Simulation summary

Formula	Symmetry	Theory	Remark	Result	expt.
CoMnF4	Cm	r2SCAN+U	-	largest atomic magnetic moment 4.27 μ_B; saturation magnetization 0.00 T; magnetic energy difference ΔE = E_other − EFM (lowest-energy other order) -14 meV per magnetic atom	-
RbCoO2 (rubidium cobalt oxide)	Cmce	r2SCAN+rVV10	-	largest atomic magnetic moment 2.58 μ_B; saturation magnetization 0.00 T; magnetic energy difference ΔE = E_other − EFM (lowest-energy other order) -192 meV per magnetic atom	-
ZrCo4Pt	F-43m	r²SCAN	-	largest atomic magnetic moment 1.88 μ_B; saturation magnetization 1.00 T; magnitude of the spin polarisation of the Fermi-level density of states 60 %; magnetic energy difference ΔE = E_other − EFM (lowest-energy other order) 97 meV per magnetic atom	-
RbVWCl6	P3m1	r2SCAN+U	-	largest atomic magnetic moment 2.42 μ_B; saturation magnetization 0.00 T; magnetic energy difference ΔE = E_other − EFM (lowest-energy other order) -159 meV per magnetic atom	-
CaCuFe2O5 (calcium copper iron oxide)	Cmcm	r²SCAN	-	largest atomic magnetic moment 3.74 μ_B; saturation magnetization 0.00 T; magnetic energy difference ΔE = E_other − EFM (lowest-energy other order) -62 meV per magnetic atom	-
KPdCrF6 (potassium palladium chromium fluoride)	R-3m	r2SCAN+U	-	largest atomic magnetic moment 2.42 μ_B; saturation magnetization 0.00 T	-
Fe9Co4Si3 (iron cobalt silicide)	Fm-3m	r²SCAN	-	largest atomic magnetic moment 3.08 μ_B; saturation magnetization 1.81 T; magnitude of the spin polarisation of the Fermi-level density of states 44 %; magnetic energy difference ΔE = E_other − EFM (lowest-energy other order) 43 meV per magnetic atom	-
Li5V3O8 (lithium vanadium oxide)	C2/m	r2SCAN+U	-	largest atomic magnetic moment 1.33 μ_B; saturation magnetization 0.00 T; magnetic energy difference ΔE = E_other − EFM (lowest-energy other order) -16 meV per magnetic atom	-
Fe1 H1 O4 V1	Pmn21	r2SCAN+U	-	largest atomic magnetic moment 3.85 μ_B; saturation magnetization 0.00 T; magnetic energy difference ΔE = E_other − EFM (lowest-energy other order) -95 meV per magnetic atom	-
RbCuF4 (rubidium copper fluoride)	Cmcm	r2SCAN+rVV10	-	largest atomic magnetic moment 1.09 μ_B; saturation magnetization 0.00 T; magnetic energy difference ΔE = E_other − EFM (lowest-energy other order) -187 meV per magnetic atom	-
B2 Mn1 O6 V1	R-3	GGA-PBE	-	largest atomic magnetic moment 3.88 μ_B; saturation magnetization 0.75 T; magnitude of the spin polarisation of the Fermi-level density of states 100 %; magnetic energy difference ΔE = E_other − EFM (lowest-energy other order) 27 meV per magnetic atom	-
Ag6V2F9 (silver vanadium fluoride)	C2/c	r²SCAN	the magnetic order is undecided	largest atomic magnetic moment 1.32 μ_B; saturation magnetization 0.17 T; magnitude of the spin polarisation of the Fermi-level density of states 78 %; magnetic energy difference ΔE = E_other − EFM (lowest-energy other order) 1 meV per magnetic atom	-
Cr1 La1 O1 Se1	P4/nmm	r²SCAN	-	largest atomic magnetic moment 3.64 μ_B; saturation magnetization 0.00 T; magnetic energy difference ΔE = E_other − EFM (lowest-energy other order) -613 meV per magnetic atom	-
NaNiF4 (sodium nickel fluoride)	Immm	r2SCAN+U	-	largest atomic magnetic moment 0.88 μ_B; saturation magnetization 0.00 T; magnetic energy difference ΔE = E_other − EFM (lowest-energy other order) -87 meV per magnetic atom	-
C2 N6 Sr3	P-1	r2SCANh	-	largest atomic magnetic moment 0.31 μ_B; saturation magnetization 0.00 T; magnetic energy difference ΔE = E_other − EFM (lowest-energy other order) -59 meV per magnetic atom	-
Sr-La-Rh compound Sr4LaRh12	I-4m2	r²SCAN	-	largest atomic magnetic moment 0.30 μ_B; saturation magnetization 0.07 T; magnitude of the spin polarisation of the Fermi-level density of states 5 %; magnetic energy difference ΔE = E_other − EFM (lowest-energy other order) 1 meV per magnetic atom	-
UW4C4 (uranium tungsten carbide)	I4/m	r²SCAN	-	largest atomic magnetic moment 1.41 μ_B; saturation magnetization 0.17 T; magnitude of the spin polarisation of the Fermi-level density of states 7 %; magnetic energy difference ΔE = E_other − EFM (lowest-energy other order) 4 meV per magnetic atom	-
Co2Ga2S5	C2	r²SCAN	-	largest atomic magnetic moment 2.24 μ_B; saturation magnetization 0.00 T; magnetic energy difference ΔE = E_other − EFM (lowest-energy other order) -100 meV per magnetic atom	-
Mn2TiTcO6 (manganese titanium technetium oxide)	R3	r2SCAN+U	-	largest atomic magnetic moment 4.11 μ_B; saturation magnetization 0.74 T; magnetic energy difference ΔE = E_other − EFM (lowest-energy other order) -134 meV per magnetic atom	-
Ba2HfTcO6 (barium hafnium technetium oxide)	P4/mmm	r²SCAN	-	largest atomic magnetic moment 1.56 μ_B; saturation magnetization 0.00 T; magnetic energy difference ΔE = E_other − EFM (lowest-energy other order) -274 meV per magnetic atom	-
MnCuP (manganese copper phosphide)	Pnma	HSE	-	largest atomic magnetic moment 4.19 μ_B; saturation magnetization 0.00 T	-
NaCr2O4 (sodium chromium oxide)	C2/m	GGA-PBE	-	largest atomic magnetic moment 1.95 μ_B; magnetic energy difference ΔE = E_other − EFM (lowest-energy other order) -20 meV per magnetic atom	-
CuCrS2 (copper chromium sulfide)	R3m	r2SCAN+rVV10	-	largest atomic magnetic moment 2.73 μ_B; saturation magnetization 0.00 T; magnetic energy difference ΔE = E_other − EFM (lowest-energy other order) -4 meV per magnetic atom	ordered moment = 2.37 μB (for Cr, by neutron diffraction)
EuAu4Si2 (europium gold silicide)	Cmmm	r²SCAN	-	largest atomic magnetic moment 6.75 μ_B; saturation magnetization 0.00 T; magnitude of the spin polarisation of the Fermi-level density of states 0.0 %; magnetic energy difference ΔE = E_other − EFM (lowest-energy other order) -6 meV per magnetic atom	-